r2SCAN predicts that ThB12 (thorium dodecaboride) [Fm-3m, #225] has a K_0 of 235 GPa.
r²SCAN+U predicts that GaCoLa2O6 [R-3, #148] has a K_0 of 195 GPa.
r2SCAN predicts that monazite neodymium orthovanadate has a K_0 of 113 GPa.
r²SCAN+rVV10 gives Cs3BP2 [P21/c, #14] (NM calculation) a K_0 of 15 GPa.
r²SCAN+rVV10 predicts that Cs2S2 (dicesium disulfide) [Pbam, #55] has a K_0 of 18 GPa.
r2SCAN predicts that PbZrAs2O8 [I-4, #82] has a K_0 of 152 GPa.
r2SCAN predicts that NdTaO4 (neodymium orthotantalate) [P21/c, #14] has a K_0 of 153 GPa.
r2SCAN predicts that RbAuH2 [R-3m] has a K_0 of 11 GPa.
r²SCAN+rVV10 gives Pa5SiSb3 [P63/mcm, #193] a K_0 of 113 GPa.
r2SCAN predicts that AlY3S6 [R3, #146] has a K_0 of 79 GPa.
PBEsol gives Dy5ZrS8 [Immm] a K_0 of 75 GPa.
r2SCAN gives SnPdZr [F-43m, #216] a K_0 of 129 GPa.
r2SCAN gives ThLa2O5 [R-3m, #166] a K_0 of 140 GPa.
r²SCAN+rVV10 predicts that Al2SrTe4 [I422, #97] has a K_0 of 29 GPa.
r²SCAN+rVV10 gives SnCl2·H2O [P212121, #19] a K_0 of 15 GPa.
r2SCAN gives Ga4Ni5Nb [P-3m1, #164] a K_0 of 184 GPa.
r2SCAN gives Al5Ni3Mo4B4 [I-4m2, #119] a K_0 of 216 GPa.
r2SCAN predicts that Pd6PrSi4 [P-6m2, #187] has a K_0 of 168 GPa.
r2SCAN predicts that G-lanthanum pyrosilicate [P21/c, #14] has a K_0 of 88 GPa.
r2SCAN gives h-zirconium ruthenium phosphide [P-62m, #189] a K_0 of 224 GPa.
Experiment gives CdTiO3 (phase not stated) a bulk modulus of 214 GPa. r2SCAN predicts that CdTiO3 (cadmium metatitanate) [R3c, #161] has a K_0 of 150 GPa.
PBEsol predicts that LiIrSb [F-43m] has a K_0 of 112 GPa.
Experimentally, ZrO2 (P21/c) has a bulk modulus of 187 GPa (single crystal, average of single-crystal elastic constants from Brillouin scattering). r2SCAN gives monoclinic zirconium(IV) oxide [P21/c, #14] a K_0 of 189 GPa.
r2SCAN gives Ni2PrSi2 [I4/mmm, #139] a K_0 of 133 GPa.
r2SCAN predicts that Mo2TbNaO8 [I-4, #82] has a K_0 of 86 GPa.
r2SCAN predicts that Sm2BaO4 [Pnma, #62] has a K_0 of 113 GPa.
r2SCAN gives RbHTe [P-3m1, #164] a K_0 of 10 GPa.
r2SCAN predicts that CaBeF4 (calcium tetrafluoroberyllate) [I41/amd, #141] has a K_0 of 81 GPa.
r²SCAN+rVV10 gives ZnRa2N2 [I4/mmm, #139] a K_0 of 57 GPa.
r2SCAN gives Ga5Sm3PbO14 [P3, #143] a K_0 of 137 GPa.
PBEsol gives Ru3CaB2 [P6/mmm, #191] a K_0 of 218 GPa.
r²SCAN+U predicts that Co3LaO6 [C2/m, #12] has a K_0 of 163 GPa.